Simulation summary

Task: estimate the DFT-r2SCAN result for rhodium [P63/mmc] (+2% biaxial strain in the (0001) plane, other dimensions held).
Answer: electronic DOS in a window of about ±0.2 eV centered on the Fermi energy 1.556 states/eV per atom, average Fermi velocity 3.983 10⁵ m/s, polarization-averaged intraband plasma energy 7.853 eV, ħω_p,ab 7.774 eV, unscreened plasma frequency along c 8.008 eV and bulk resistivity × MFP, directional mean 4.112 10⁻¹⁶ Ω m²
As measured, Rh (Fm-3m) has a product of resistivity and mean free path of 4.5 10⁻¹⁶ Ω m² (film, by Fuchs' model, Fuchs-Sondheimer fit of resistivity against thickness). As measured, unstrained Rh (Fm-3m) has a plasma energy of 4.16 eV (from infrared Drude fit, optical) and a plasma energy of 5.19 eV (from infrared Drude fit, optical).

Task: estimate the LAK result for CrIn4 [Im-3m] (remark: doubtful: it includes the strain energy of another functional's geometry).
Answer: E_f 0.18 eV per atom

Task: estimate the DFT-r2SCAN result for CaInO2I [C2/m].
Answer: atomic volume 20.7 Å^3/atom

Task: estimate the PET-OMat-S+D3(BJ) (machine-learned potential) result for WMo2S4Te2 [Cm] (remark: without LO-TO splitting).
Answer: maximum zone-center phonon frequency (no LO-TO splitting) 431 cm-1

Task: estimate the rVV10 result for ZnGa2GeO6 [P-3m1].
Answer: C44 27.27 GPa and polycrystalline Poisson's ratio ν (Hill average) 0.286

Q: What does DFT-r2SCAN give for ZnGe [Cmc21]?
A: The average Fermi velocity is 8.703 10⁵ m/s, the polarization-averaged intraband plasma energy is 6.273 eV and the bulk resistivity × MFP, directional mean is 12.83 10⁻¹⁶ Ω m².

Task: estimate the DFT-PBEsol result for GaBr2I [P63/mmc] (-0.5% biaxial strain in the (11-20) plane).
Answer: energy difference ΔE with respect to the unstrained lattice 0.079 meV atom⁻¹ and average in-plane normal stress (+ tensile, − compressive) -0.061 GPa

Q: What does DFT-r2SCAN give for Sc2NiAs [Amm2] (-1% biaxial strain in the (001) plane) (remark: without LO-TO splitting)?
A: The maximum zone-center phonon frequency (no LO-TO splitting) is 267 cm-1.